DFT results

Crystal	Space group	Method	Result	expt.
Na<sub>4</sub>Er<sub>3</sub>BiS<sub>8</sub>	R-3m	r2SCAN shifted to the HSE06 gap	refractive index at 589 nm (E ⊥ c) 2.55; refractive index for 589 nm light polarised parallel to the c-axis 2.36	-
KAgUTe<sub>3</sub>	Cmcm	r2SCAN+rVV10	energy separation to the next valence band of the same spin 0.00 eV	-
La<sub>4</sub>PS<sub>3</sub>	I4/mmm	r2SCAN+rVV10	principal EFG component V<sub>zz</sub> at the P site -0.54 ×10²¹ V/m²; EFG asymmetry parameter η at the P site 0.00	-
CaCoIrB<sub>2</sub>	I-4m2	r2SCAN	interband contribution to ε<sub>2</sub> at 0.5 eV 69; interband contribution to ε<sub>2</sub> at 0.75 eV 42; interband contribution to ε<sub>2</sub> at 1 eV 31; interband contribution to ε<sub>2</sub> at 1.25 eV 18; interband contribution to ε<sub>2</sub> at 1.5 eV 16; interband contribution to ε<sub>2</sub> at 2 eV 12	-
C10H8N2O4Zn	P-1	r2SCAN+rVV10	V/N 9.6 Å³ per atom	-
nickel(II) tungstate (NiWO<sub>4</sub>)	P2<sub>1</sub>/c	r2SCAN+U	net magnetic moment μ 0.00 μB per atom	-
CdSb2Se4	C2/m	r2SCAN+rVV10	Cd 4d orbital occupancy per atom 10; occupied Cd 4d band center relative to the valence band maximum -8.57 eV; Sb 5s orbital occupancy per atom 1.9; occupied Sb 5s band center relative to the valence band maximum -8.54 eV; Sb 5p orbital occupancy per atom 2.5; Se 4p orbital occupancy per atom 4.6	-
Ba<sub>8</sub>Bi<sub>4</sub>O<sub>17</sub>	Cm	r2SCAN	energy offset between the first and second valence bands 0.76 eV	-
MgCO<sub>3</sub>·3H<sub>2</sub>O nesquehonite	-	r2SCAN+rVV10	V/N 8.5 Å³ per atom	volume 8.95 Å³/atom (diffraction)
Ca5Au2Ge	I4/mcm	r2SCAN	reflectance at a wavelength of 450 nm 49 %; reflectance at a wavelength of 550 nm 54 %; reflectance at a wavelength of 633 nm 55 %; reflectance at a wavelength of 650 nm 54 %	-
AgZn2Al3	Cmc21	r2SCAN	CIE L* 89; a* (CIELAB colour) -1; CIELAB yellow-blue coordinate b* -3; C* (CIELAB color) 3	-
Sc6Cu5Si	Cmmm	r2SCAN	bare plasma frequency ω<sub>pl</sub> 3.51 eV; rms Fermi velocity ⟨v_F²⟩^(1/2) 3.77 ×10⁵ m/s; figure of merit ρ<sub>0λ</sub> 15.8 ×10⁻¹⁶ Ω m²; smallest principal plasma frequency 3.06 eV; maximum plasma frequency 3.93 eV; ρλ product along the best axis 12.7 ×10⁻¹⁶ Ω m²	-